Computed values

- Ag1 In1 Te2 in #156: r2SCAN (remark: without LO-TO splitting) ω_max(Γ) 185 cm^-1 [measured: Ag1 In1 Te2 (I-42d): highest zone-centre phonon 168 cm⁻¹ (far-infrared reflectivity)]
- Ag5Cd2 in P-1: PET-MAD-S 1.6 (machine-learned potential) (remark: without LO-TO splitting) ω_max(Γ) 139 cm^-1